- Si3As4 in Fd-3m: MS2 formation energy 0.18 eV/atom
- WMoSSe3 in P3m1, -1.6% uniaxial strain along [11-20]: PBE+D3(BJ) energy relative to the unstrained cell 3.235 meV/atom, uniaxial stress, positive in tension -3.340 GPa
- Al1 Ga4 Sb5 in No. 44: optB88-vdW (remark: doubtful: it includes the strain energy of another functional's geometry) formation energy -0.17 eV/atom
- CuSbSe2 in P4mm: r2SCAN+rVV10 (remark: doubtful: it includes the strain energy of another functional's geometry) formation energy -0.05 eV/atom [experiment: CuSbSe2 (Pnma): formation enthalpy = -98.4 kJ/mol, or -0.255 eV per atom (at 298 K, by electromotive force measurements)]
- KLaTi2O6 in P4/mmm, +3% biaxial strain in the (100) plane: PET-OMat-S (machine-learned potential) volume 12.7 Å³/atom
- Nb1 O4 Ti1 in No. 119: DFT (PBEsol) density of states at the Fermi level 0.583 states/eV per atom, spin polarisation near the Fermi level 65.85 %, largest spin moment on one atom 0.401 μB
- Ge2 Nb1 Si2 Ti1 in No. 5, under +1.5% shear between [010] and [100]: DFT (PBEsol) calculated band gap 0.00 eV
- Hf1 Se2 Sn1 Te2 in No. 5, uniaxially strained by +0.75% along [100]: r2SCAN meta-GGA longest distance from Hf to its first shell of neighbours 2.746 Å
- γ-copper monobromide in No. 216: PET-OMAD-S (machine-learned potential) (remark: without LO-TO splitting) highest zone-center phonon 142 cm-1 [experiment: highest zone-centre phonon = 138 cm⁻¹ (single crystal, 80 K, Raman)]
- As3 Cs5 Sr2 in No. 139: MACE-MPA-0 (machine-learned potential) volume 42.3 Å³/atom
- cubic lead(II) titanate, optimization started from an orthorhombic Pmmm cell: DFT (PBE) bulk modulus 173 GPa [experiment: PbTiO3 (tetragonal perovskite, P4mm): bulk modulus = 85.7 GPa (X-ray diffraction)]
- Cr2 F12 Li3 Tl1 in No. 147: r2SCAN meta-GGA magnetic moment 0.33 μB/atom